MACE-MPA-0 (machine-learned potential) gives CaRuNiSi2 (I-4m2, no. 119) a lowest optical phonon at the zone centre (negative if imaginary) of 152.9 cm⁻¹. rVV10 predicts that LiCdAs (R-3m) has a volume of 22.5 Å³ per atom. r²SCAN predicts that ordered LiGa0.5Al0.5O2 (I-4, no. 82) has a formation energy of -2.57 eV per atom. PET-OMAD-S (machine-learned potential) predicts that Mg2Si2P3As (C2) has a formation energy of -0.38 eV per atom. HSE gives Ga4C3 (R-3m, no. 166) (biaxial ε∥ = -1.6%, (0001) plane) a lowest optical phonon at the zone centre (negative if imaginary) of 103.4 cm⁻¹. LDA gives Al5InAs6 (P-31m, no. 162) (-3% uniaxial strain parallel to [1-100]) a volume of 18.4 Å³ per atom. PET-OMat-S+D3(BJ) (machine-learned potential) predicts that La5NaS8 (I-4, no. 82) has a formation energy of -2.28 eV per atom. AM05 predicts that TaOs2In (Fm-3m, no. 225) has a volume of 15.9 Å³ per atom. r²SCAN predicts that ordered CdSnP0.5Sb1.5 (C2, no. 5) has a formation energy of -0.09 eV per atom. r²SCAN predicts that CuAlSTe (I212121, no. 24) (remark: without LO-TO splitting) has a highest zone-center phonon of 391 cm⁻¹. r²SCAN gives Ta2V2CN3 (P3m1) a formation energy of -1.02 eV per atom. MACE-MPA-0 (machine-learned potential) predicts that Ag3SbO4 (R3c, no. 161) (remark: doubtful) has an elastic constant C44 of 12.67 GPa, a Poisson's ratio (Hill average) of 0.444, a longitudinal speed of sound in a polycrystal of 3.562 km/s, a transverse speed of sound in a polycrystal of 1.133 km/s and an elastic Debye temperature of 152.4 K. HSE predicts that Ca2AgCuS4 (C2/m) has a formation energy of -1.13 eV per atom. HSE gives ordered Cs1.5Rb0.5CuP (Pm, no. 6) a lowest optical phonon at the zone centre (negative if imaginary) of 34.59 cm⁻¹. GGA-PBEsol predicts that distrontium copper trioxide (Immm, no. 71) (-1% uniaxial strain parallel to [001]) has a volume of 14.1 Å³ per atom. In experiments on unstrained Sr2CuO3 (Immm), the volume is 14.54 Å³/atom (diffraction). r²SCAN predicts that AgAlTe2 (I-42d) (-1.6% uniaxial strain along [110]) has an energy relative to the unstrained cell of 1.188 meV/atom and a uniaxial stress, positive in tension of -0.778 GPa. PET-MAD-S 1.6 (machine-learned potential) predicts that CsAgSnCl6 (P312, no. 149) has a bulk modulus of 15 GPa. LDA gives BaAgBi (P-6m2, no. 187) a density of states within about 0.2 eV of the Fermi level of 0.248 states/eV per atom and a mean Fermi velocity of 2.568 10⁵ m/s. vdW-DF2 predicts that Mg4MnSe2Te3 (Imm2, no. 44) (remark: not the ground state; doubtful: it includes the strain energy of another functional's geometry) has a formation energy of -0.99 eV per atom. vdW-DF-cx gives ordered Mg0.2Cd0.8Se (R3m, no. 160) ((0001) in-plane biaxial strain of +2.4%, no out-of-plane cell relaxation) a theoretical band gap of 0.61 eV. LDA predicts that BVO4 (I41/amd, no. 141) has an electron effective mass of 3.43 electron masses. PET-OMat-S (machine-learned potential) predicts that HfNb (P21/m, no. 11) has a lowest optical phonon at the zone centre (negative if imaginary) of 67.01 cm⁻¹. MACE-MPA-0 (machine-learned potential) predicts that CGe2Si5 (Pmm2, no. 25) (remark: without LO-TO splitting) has a highest zone-center phonon of 526 cm⁻¹. HSE predicts that ordered Ge1.5Si1.5C (Cm, no. 8) has a formation energy of 0.28 eV per atom. r²SCAN predicts that ordered Mg2.5Cd0.5Zn2Sn (I4/mmm, no. 139) (biaxial ε∥ = +1.6%, (001) plane) has a lowest optical phonon at the zone centre (negative if imaginary) of 23.60 cm⁻¹. GGA-PBEsol predicts that Mg6ZnO7 (R-3m, no. 166) has an elastic Debye temperature of 822.1 K. PET-MAD-S 1.6 (machine-learned potential) gives ScZn2Ge (P4/mmm, no. 123) (remark: without LO-TO splitting) a highest zone-center phonon of 276 cm⁻¹. r²SCAN predicts that TaNb2TiC4 (P3m1) (remark: without LO-TO splitting) has a highest zone-center phonon of 675 cm⁻¹. GGA-PBEsol gives PdRhIn2 (Fm-3m, no. 225) (remark: without LO-TO splitting) a highest zone-center phonon of 160 cm⁻¹. r²SCAN predicts that CaCuSi3 (I4mm, no. 107) has a resistivity times mean free path, ρλ (along c) of 53.13 10⁻¹⁶ Ω m². GGA-PBEsol gives ordered Mg0.75Zn0.25Se0.25Te0.75 (Cm, no. 8) (biaxial ε∥ = -0.75%, (100) plane) a volume of 29.9 Å³ per atom. vdW-DF2 gives ordered Sr2.5Ca0.5SnO (I4/mmm, no. 139) a transverse speed of sound in a polycrystal of 2.791 km/s and an elastic Debye temperature of 301.5 K.